With PBEsol, we obtain for Mn2PdCo3 [No. 156] ([0001]–[11-20] shear strain: +2.25%) a mean NN distance of 2.415 Å, a minimum first-shell distance around Pd of 2.515 Å and a longest Pd–neighbour distance in the first coordination sphere of 2.666 Å. Calculations on MnCdS2 [No. 122] with SevenNet-0 (machine-learned potential) yield an incompressibility of 54 GPa. With PET-MAD-S 1.6 (machine-learned potential), we obtain for InAl2Ga3N3P3 [No. 157] an E_f of -0.54 eV/atom. With PBE, we obtain for InBiFe2O6 [R3] a density of 7.248 g/cm³, a mean NN distance of 2.025 Å, a length of lattice vector a of 5.468 Å, a unit-cell edge length c of 14.11 Å and a mean bond length between the In site and its 6 nearest neighbours of 2.224 Å. With PBE, we obtain for Ta2SrBaO6 [No. 123] (-1.6% [100] uniaxial strain) (remark: doubtful: the k-mesh, or the interpolation on it, may be too coarse) a density of states at the Fermi level of 0.255 states/eV per atom. With PBE+D3(BJ), we obtain for PtSnS3Se [No. 156] ((0001) in-plane biaxial strain of -1.6%) a length of lattice vector a of 3.589 Å, a unit-cell edge length c of 11.23 Å, a density of 6.480 g/cm³, a mean NN distance of 2.497 Å, a minimum first-shell distance around S of 2.396 Å and a longest S–neighbour distance in the first coordination sphere of 2.567 Å. With optB86b-vdW, we obtain for Al2NP [No. 156] ((10-10) in-plane biaxial strain of -2.25%) a mean atomic volume of 14.7 Å^3/atom. With PET-OMat-S (machine-learned potential), we obtain for BiOBr (bismuth oxide bromide) [No. 62] a mean atomic volume of 23.2 Å^3/atom. Experimentally, BiOBr (P4/nmm) has a volume of 20.64 Å³/atom (diffraction). Calculations on NiAs-type niobium monosulfide [No. 194] with LDA yield a density of states N(E) averaged over approximately E_F ± 0.2 eV of 1.173 states/eV per atom and a mean Fermi velocity ⟨v_F⟩ of 2.892 10⁵ m/s. With SevenNet-l3i5 (machine-learned potential), we obtain for NbTiO4 [No. 31] a mean atomic volume of 11.5 Å^3/atom. Calculations on TaAl [Pm-3m] with PBE yield a mean atomic volume of 16.8 Å^3/atom. Calculations on SbTaH8 [No. 47] with PBE+D3(BJ) yield a mean atomic volume of 9.0 Å^3/atom. With PBE+D3(BJ), we obtain for InB5P6 [No. 38] a mean atomic volume of 16.9 Å^3/atom. Calculations on MoVNbSi6 [No. 3] with PBE yield a density of 5.489 g/cm³, a mean NN distance of 2.519 Å, a length of lattice vector a of 4.672 Å, a cell length b of 6.488 Å, a unit-cell edge length c of 4.682 Å and a lattice parameter β (conventional cell) of 119.5 deg. Calculations on WC (tungsten carbide) [No. 216] with PBE yield an incompressibility of 263 GPa. In the lab, WC (hexagonal, P-6m2) shows a bulk modulus of 439 GPa. Calculations on SnHf2Se6 [No. 71] with PBE yield a mean atomic volume of 24.6 Å^3/atom.